Simulation summary

At the DFT-r2SCAN level, cubic perovskite KMnF3 (Pm-3m) (ferromagnetic) shows a volume of 15 Å³/atom. Experiment gives KMnF3 (Pm-3m) a volume of 14.68 Å³/atom (240 K, diffraction).
According to DFT-PBEsol, a freestanding sheet of MoSe2 has an electron affinity of 3.8 eV.